PBE+D3(BJ) run on CuInP2O6 in C2 finished: average volume per atom = 12.6 Å³ per atom
PBE run on ZrOS in F-43m finished: average volume per atom = 16.0 Å³ per atom; vs experiment: ZrOS (P213): volume 15.40 Å³/atom (diffraction)
SevenNet-0 (machine-learned potential) run on Ni5RhFe2 in Pmmm finished: average volume per atom = 11.5 Å³ per atom
MACE-MPA-0 (machine-learned potential) run on Sn3CO8 in C2 finished: average volume per atom = 12.9 Å³ per atom
PBEsol run on Al2Ru3Nb in Cmmm, +1.2% axial strain in the [001] direction finished: average volume per atom = 14.0 Å³ per atom
PET-MAD-S 1.6 (machine-learned potential) run on MgWO4 in I41/amd finished: average volume per atom = 12.6 Å³ per atom; vs experiment: MgWO4 (P2/c): volume 10.98 Å³/atom (diffraction)
MACE-MPA-0 (machine-learned potential) run on ordered Ba0.5Sr0.5CuO2 in Amm2, +0.8% axial strain in the [100] direction finished: average volume per atom = 16.0 Å³ per atom
vdW-DF run on Sn2TiS3Se3 in P3m1, -2.4% equibiaxial strain in (0001) finished: average volume per atom = 25.3 Å³ per atom
MACE-MPA-0 (machine-learned potential) run on corundum-type Ga2O3, +0.8% equibiaxial strain in (0001) finished: average volume per atom = 10.1 Å³ per atom; vs experiment: unstrained Ga2O3 (C2/m): volume 10.44 Å³/atom (273 K, diffraction)
MACE-MPA-0 (machine-learned potential) run on ilmenite-type SnMgO3 in R-3 finished: average volume per atom = 11.7 Å³ per atom
PBE+U run on Fe4SrO7 in C2/c finished: average volume per atom = 15.4 Å³ per atom
PBE+D3 run on Sr2Zn4TlIn in R-3m finished: average volume per atom = 23.3 Å³ per atom
PBEsol run on ordered In0.25Ga0.375Sc0.375N in Pm finished: average volume per atom = 13.4 Å³ per atom
PET-OMat-S+D3(BJ) (machine-learned potential) run on HfZrSn3S5Se5 in P3m1 finished: average volume per atom = 23.8 Å³ per atom
AM05 run on ordered Ga0.25Al0.75Sb0.5As0.5 in R3m finished: average volume per atom = 26.2 Å³ per atom
r2SCAN run on TaNb2P3 in C2/m finished: average volume per atom = 16.1 Å³ per atom
PBE run on ZnMg2S3 in P-3m1 finished: average volume per atom = 17.4 Å³ per atom
LDA run on Zn2CaSb2 in P-3m1, +3% equibiaxial strain in (0001) finished: average volume per atom = 24.8 Å³ per atom; vs experiment: unstrained Zn2CaSb2 (P-3m1): volume 25.50 Å³/atom (diffraction)
PET-OMAD-S (machine-learned potential) run on Ta4Ge3C in Pm finished: average volume per atom = 15.8 Å³ per atom
PBEsol run on ordered PbSnTe0.5S0.5Se in P4/mmm, +1.5% equibiaxial strain in (100) finished: average volume per atom = 28.6 Å³ per atom
PET-OMAD-S (machine-learned potential) run on ordered NbAs0.25P0.75 in C2, +1% equibiaxial strain in (001) finished: average volume per atom = 16.2 Å³ per atom
GFN1-xTB (tight binding) run on ordered Si0.5Ge0.5 in P-3m1, +0.8% equibiaxial strain in (11-20) finished: average volume per atom = 23.3 Å³ per atom
rigid-ion Morse (force field) run on ordered Sn0.5Ge0.5O2 in Pnc2 finished: average volume per atom = 10.6 Å³ per atom
PBE run on LaKSi4 in Pmmm finished: average volume per atom = 26.4 Å³ per atom